Calculations on ClF₆Na₃Sn₂ in #167 (on the r2SCAN structure) with HLE17 yield a calculated E_g (direct) of 4.36 eV.
With OFR2, we obtain for Cu₃Pt in #221 a cell volume per atom of 12 A^3/atom.
With PBEsol, we obtain for Ba₂ClCsS₄Sn in #14 a unit cell dimension a of 9.927 Å, a c-axis length of 12.422 Å and a unit-cell angle β of 90.89 deg.
Calculations on baghdadite (Ca₃O₉Si₂Zr) with r²SCAN0 yield a total (electronic + ionic) dielectric constant of 11. In the lab, Ca3O9Si2Zr (P21/c) shows a static permittivity of 10.6 (ceramic, at microwave frequency).
Calculations on rock-salt argentous fluoride in #225 (on the HSE06 structure) with r²SCAN with spin-orbit coupling yield a calculated bandgap of 0.0 eV. Experimentally, AgF (Fm-3m) has a band gap of 2.8 eV (rocksalt, indirect).
With G0W0@r²SCAN, plus r²SCAN's shift by spin-orbit coupling, we obtain for I₄STl₆ in #128 (on the r2SCAN+rVV10 structure) a calculated bandgap of 2.4 eV. As measured, it has a band gap of 2.04 eV (direct).
Calculations on TmAu2 in I4/mmm with PBE yield a cell volume per atom of 21 A^3/atom. Measurements on it find a volume of 19.69 Å³/atom (diffraction).
With r2SCAN, we obtain for H₃O₆RbSe₂ in #19 a calculated E_g (direct) of 4.68 eV. In experiments on it, the optical gap is 4.84 eV (single crystal, 293 K, optical absorption edge).
With rev-vdW-DF2, we obtain for tetragonal trizinc diphosphide a unit cell dimension a of 8.082 Å and a c-axis length of 11.369 Å. In experiments on it, a = 8.11, c = 11.47 Å (Zn3P2 type).
With PBEsol, we obtain for CeB4 in P4/mbm a unit cell dimension a of 7.129 Å and a c-axis length of 4.041 Å. In experiments on it, a = 7.205, c = 4.091 Å (tetragonal).
Calculations on galena (lead monosulfide) in #225 with rVV10 yield an elastic stiffness constant C33 of 133 GPa, an elastic stiffness constant C44 of 19.3 GPa and an elastic stiffness constant C66 of 19.3 GPa. As measured, it has a C44 of 24.8 GPa (cubic).
Calculations on 3R-zirconium(II) chloride (on the r2SCAN+rVV10 structure) with AFQMC yield an energy of cohesion of 4.91 eV/atom.
Calculations on caesium antimony bromide in #164 with r2SCAN yield a unit cell dimension a of 7.976 Å and a c-axis length of 9.791 Å. Experiment gives it a = 7.902, c = 9.712 Å (layered vacancy-ordered perovskite, 300 K, powder XRD).
With r²SCAN+D4, we obtain for HoMnO3 in P63cm a formation energy per atom of -3.1 eV/atom.
Calculations on cobalt disulphide in #205 with HSE06 yield a spin magnetic moment of Co of 1.04 Bohr magnetons. Experiment gives CoS2 (Pa-3) an ordered moment of 0.882 μB (pyrite type, single crystal, for Co, 20 K, unpolarised neutron diffraction).
Calculations on K3YF6 in P21/c with r²SCANh yield a calculated E_g (direct) of 8.53 eV.